DFT results

tetragonal intermetallic FePt$_6$Ni [P4/mmm], +2% biaxial strain in the (001) plane
functional: GGA-PBEsol
strain normal to the (001) plane: -2.365 %

tetragonal hafnium telluride (Hf$_5$Te$_4$) [I4/m]
functional: GGA-PBEsol
volume: 23.3 Å³/atom

orthorhombic Ca$_2$GeP$_2$ [Cmc2$_1$]
functional: r2SCAN meta-GGA
formation energy: -0.93 eV/atom

Sn4Hg2S3Te3 [Pm], at 3 GPa
functional: HSE06 hybrid DFT
lattice constant a: 7.407 Å
lattice constant b: 4.293 Å
lattice constant c: 10.80 Å
density: 6.721 g/cm³
mean distance to the nearest neighbour: 2.679 Å
shortest distance from Hg to its first shell of neighbours: 2.473 Å

tetragonal intermetallic MnCo$_2$In$_3$ [P4/mmm]
functional: rVV10
density of states within about 0.2 eV of the Fermi level: 0.739 states/eV per atom
spin polarisation near the Fermi level: -11.94 %
largest spin moment on one atom: 3.139 μB

tetragonal Y$_2$PdPtGa$_4$Al$_8$ [I4/mmm]
functional: r2SCAN meta-GGA
lattice constant a: 5.899 Å
lattice constant c: 16.65 Å
density: 5.582 g/cm³
mean distance to the nearest neighbour: 2.577 Å

tetragonal intermetallic CoNi$_4$Ag$_3$ [P4mm], +3% biaxial strain in the (100) plane
functional: GGA-PBEsol
lattice constant c: 7.487 Å
density: 9.841 g/cm³
mean distance to the nearest neighbour: 2.471 Å
shortest distance from Ag to its first shell of neighbours: 2.585 Å
longest distance from Ag to its first shell of neighbours: 2.973 Å
strain normal to the (100) plane: -3.813 %

tetragonal CClN [I4mm], at 4 GPa
functional: PBEsol+D3(BJ)
volume: 16.7 Å³/atom
measured: CClN (Pmmn) at ambient pressure: volume = 21.63 Å³/atom (diffraction)

orthorhombic CrMnSb$_2$O$_8$ [Cmmm], +2.25% shear strain between [010] and [100]
functional: HSE06 hybrid DFT
remark: doubtful: the step to a band edge, which was taken from another method's bands, may not hold here
calculated band gap: 1.99 eV

MgMo5S8 [F-43m], on the lattice of MgMo5Se8
functional: MACE-MPA-0 (machine-learned potential)
longitudinal speed of sound in a polycrystal: 3.504 km/s
transverse speed of sound in a polycrystal: 1.877 km/s
elastic Debye temperature: 223.8 K

trigonal antimony sulfide bromide (SbSBr) [P3m1]
functional: HSE06+D3
volume: 28.7 Å³/atom
measured: SbSBr (Pnma): volume = 26.01 Å³/atom (diffraction)

tetragonal titanium(II) sulfide (TiS) [I4$_1$md]
functional: MACE-MPA-0 (machine-learned potential)
shear modulus (Hill average): 80.24 GPa
Young's modulus (Hill average): 207.2 GPa
elastic constant C11: 278.1 GPa
elastic constant C12: 138.2 GPa
elastic constant C13: 105.3 GPa
elastic constant C33: 241.2 GPa

wolframite-type scandium orthotantalate [P2/c], -1.2% uniaxial strain along [010]
functional: M06-HF
calculated band gap: 12.84 eV

tetragonal magnesium cadmium mercury sulfide (MgCd$_2$HgS$_4$) [I-42m], +1.6% uniaxial strain along [100]
functional: r2SCAN meta-GGA
onset of strong absorption (10 per μm): 2.971 eV
reflectance at 589 nm: 19.87 %
refractive index at 589 nm: 2.585
extinction coefficient at 589 nm: 0.228
refractive index at 193 nm: 2.401
extinction coefficient at 193 nm: 1.388

trigonal TiW$_3$S$_4$Se$_4$ [P3m1]
functional: rVV10
elastic constant C33: 54.62 GPa
elastic constant C44: 10.39 GPa
Poisson's ratio (Hill average): 0.262

Y3As2Bi [P-3m1]
functional: GGA-PBEsol
volume: 25.8 Å³/atom

orthorhombic magnesium gallium telluride (MgGa$_2$Te$_4$) [Aem2]
functional: r2SCAN meta-GGA
mean electron effective mass: 0.27 m_e

trigonal hafnium vanadium aluminum carbide (HfV$_3$Al$_2$C$_2$) [P3m1]
functional: PET-OMAD-S (machine-learned potential)
shear modulus (Hill average): 109.2 GPa
Young's modulus (Hill average): 265.7 GPa
elastic constant C11: 286.1 GPa
elastic constant C12: 78.17 GPa
elastic constant C13: 96.71 GPa
elastic constant C33: 289.8 GPa

rhombohedral LiNGeO [R-3]
functional: vdW-DF-C09
calculated smallest direct gap: 1.833 eV

Hg4SSeTe2 [No. 5]
functional: r2SCAN meta-GGA
density: 7.693 g/cm³
mean distance to the nearest neighbour: 2.667 Å

orthorhombic magnesium copper gallium selenide (Mg$_2$CuGaSe$_4$) [Fmm2]
functional: r2SCAN meta-GGA
volume: 24.0 Å³/atom

C4H4N6S2 [C2/c], at 8 GPa
functional: r2SCAN+D3(BJ)
remark: without LO-TO splitting
highest zone-center phonon frequency: 3273 cm-1

monoclinic zirconium palladium cobalt silicide (ZrPd$_2$CoSi$_4$) [Pm]
functional: DFT-LDA
density of states within about 0.2 eV of the Fermi level: 0.386 states/eV per atom

orthorhombic MgZr$_3$Ir$_2$NiGa$_2$ [Amm2]
functional: DFT-LDA
density of states within about 0.2 eV of the Fermi level: 0.577 states/eV per atom